First-principles data

- orthorhombic GaCa (space group Cmcm, orthorhombic): PBEsol electronic density of states near the Fermi level (within about 0.2 eV) 0.489 states/eV per atom, mean Fermi velocity ⟨v_F⟩ 5.284 10⁵ m/s, isotropically averaged Drude plasma energy 4.218 eV, ⟨ρλ⟩ (orientational average) 17.93 10⁻¹⁶ Ω m²
- half-Heusler ZnLiAs: PBEsol formation enthalpy -0.49 eV atom⁻¹
- cubic AlLiSi (space group F-43m, cubic), at a pressure of 7.5 GPa: HSE06 theoretical energy band gap 0.53 eV
- orthorhombic GaIn2N3 (space group Immm, orthorhombic): PBEsol frequency of the lowest Γ-point optical mode (negative values denote imaginary frequencies) -148.2 cm-1
- trigonal Cu3Pt2 (space group P-3m1, trigonal): PBEsol (remark: doubtful) electronic density of states near the Fermi level (within about 0.2 eV) 0.713 states/eV per atom
- hcp Lu: PBE atomic volume 29.2 A^3/atom [experiment: volume = 29.50 Å³/atom (diffraction)]
- face-centered tetragonal In, +2% [100] uniaxial strain: PBEsol e-ph coupling constant 0.956, electron mean free path λ (300 K) 9.124 nm [experiment: unstrained In (I4/mmm): electron–phonon coupling constant = 0.805 (tunnelling)]
- pyrite-type AuSb2, at a pressure of 2 GPa: LDA theoretical energy band gap 0.00 eV [experiment: AuSb2 (Pa-3) at ambient pressure: band gap = 0 eV (a metal, no gap)]